DFT results

- Co₈Fe (I4/mmm), uniaxial strain ε = -1% along [100]: PBEsol+DMFT largest lasting moment of a d shell in the paramagnet 1.655 μB, largest instantaneous moment of a d shell 2.327 μB, mass enhancement of the quasiparticles 2.253
- Na₆Si₂O₇ (P2/c), lattice parameters set to Ag₆Si₂O₇ values: HSEsol calculated band gap 4.7 eV
- InScY₂Na₄S₈ (C2/m), (100) in-plane biaxial strain of +3%, no out-of-plane cell relaxation: DFT-PBEsol onset of strong absorption (10 per μm) 2.532 eV, reflectance at 589 nm 23.82 %, refractive index at 589 nm 2.903, extinction coefficient at 589 nm 0.100, refractive index at 193 nm 2.028, extinction coefficient at 193 nm 1.776
- ZrTiCo2 (Fm-3m), -2.4% biaxial strain in the (111) plane: DFT-r2SCAN volume 15 Å³/atom
- DyNaSSe (R3m): DFT-r2SCAN volume 24 Å³/atom
- Ni₃PtBa₂ (R3̄m): DFT-r2SCAN density 9.541 g/cm³, mean distance to the nearest neighbour 2.843 Å, lattice constant a 5.450 Å, lattice constant c 13.11 Å, mean distance from the Ba site to its 16 nearest neighbours 3.212 Å
- NaZrPO5 (C2/c): DFT (LDA) electron effective mass 1.40 m_e
- Lu₂PBi (P4/nmm): DFT-r2SCAN density 8.582 g/cm³, mean distance to the nearest neighbour 2.724 Å, lattice constant a 4.829 Å, lattice constant c 9.789 Å, mean distance from the P site to its 5 nearest neighbours 2.618 Å
- VCa₂O₃ (Immm): DFT (LDA) largest spin moment on one atom 2.422 μB
- MnGe (P2₁3), parallel spins: DFT-PBEsol lattice constant a 4.682 Å, density 8.253 g/cm³, mean distance to the nearest neighbour 2.386 Å [expt.: MnGe (cubic B20, P213): a = 4.795 Å (300 K, synchrotron powder X-ray diffraction)]
- ScYO₄ (Cm): WC calculated band gap 3.5 eV
- Ca₂CdPBi (Cmc2₁), uniaxial strain ε = -2.25% along [100]: DFT (LDA) (remark: doubtful: the gap is so narrow that the bands may be crossed or inverted) calculated smallest direct gap 0.019 eV